DFT results

Task: estimate the PBE+D3(BJ) result for rhombohedral SbI₃ (#148) (biaxial ε_∥ = +1%, (0001) plane).
Answer: lowest optical phonon at the zone centre (negative if imaginary) 35.92 cm⁻¹, mean electronic relative permittivity 7.451 and long-wavelength refractive index (mean over directions) 2.730
In experiments on unstrained SbI3 (R-3), the electronic permittivity is 4.4 (along c) and the refractive index is 2.78 (at 589 nm, 298 K).

Task: estimate the PET-OMat-S (machine-learned potential) result for Sn₃Si₇ (#160).
Answer: lowest optical phonon at the zone centre (negative if imaginary) 45.27 cm⁻¹

Task: estimate the PET-OMAD-S (machine-learned potential) result for HgIn (R-3m) (+2.4% biaxial strain in the (0001) plane).
Answer: lowest optical phonon at the zone centre (negative if imaginary) 72.37 cm⁻¹

Task: estimate the PBE+D3(BJ) result for GeSiC₂ (#187) (uniaxial [0001] strain of +1%).
Answer: lowest optical phonon at the zone centre (negative if imaginary) 47.97 cm⁻¹, mean electronic relative permittivity 9.008 and long-wavelength refractive index (mean over directions) 3.001

Task: estimate the PBEsol result for InOF (Fddd) (+6.75% shear strain between [100] and [010]).
Answer: lowest optical phonon at the zone centre (negative if imaginary) -47.75 cm⁻¹

Task: estimate the LDA result for Si₃Ge₂Sn (#156).
Answer: lowest optical phonon at the zone centre (negative if imaginary) 39.71 cm⁻¹

Q: What does vdW-DF-cx give for PbTiO₂Se (#123)?
A: The lowest optical phonon at the zone centre (negative if imaginary) is -379.6 cm⁻¹.

Task: estimate the PET-OMAD-S+D3(BJ) (machine-learned potential) result for β-H₂CdO₂ (biaxial ε_∥ = -0.8%, (0001) plane).
Answer: lowest optical phonon at the zone centre (negative if imaginary) 244.8 cm⁻¹

Q: What does rVV10 give for TiSTe (#156)?
A: The lowest optical phonon at the zone centre (negative if imaginary) is 108.1 cm⁻¹.

Q: What does PBE give for PbBeS₂ (#140)?
A: The lowest optical phonon at the zone centre (negative if imaginary) is -54.65 cm⁻¹.

Task: estimate the PET-OMat-S (machine-learned potential) result for h-MgO (#194).
Answer: lowest optical phonon at the zone centre (negative if imaginary) 284.5 cm⁻¹

Task: estimate the PET-OMAD-S (machine-learned potential) result for WHfCSi (R3m) (remark: doubtful: it relaxed to a cell whose proportions differ from the given one's by over 8%).
Answer: lowest optical phonon at the zone centre (negative if imaginary) 114.1 cm⁻¹

Task: estimate the r2SCAN result for tetragonal SrTiO₃ (uniaxial [001] strain of +2%).
Answer: lowest optical phonon at the zone centre (negative if imaginary) -190.8 cm⁻¹

Q: What does r2SCAN give for ilmenite-type MgSnO3 (R-3)?
A: The lowest optical phonon at the zone centre (negative if imaginary) is 159.7 cm⁻¹, the mean electronic relative permittivity is 3.567, the long-wavelength refractive index (mean over directions) is 1.889 and the birefringence (extraordinary less ordinary index) is -0.089.

Q: What does PBE give for Hf₂Cd (#139)?
A: The lowest optical phonon at the zone centre (negative if imaginary) is 83.60 cm⁻¹.

Q: What does PBEsol give for MgCdSe2 (P3m1)?
A: The lowest optical phonon at the zone centre (negative if imaginary) is 42.11 cm⁻¹.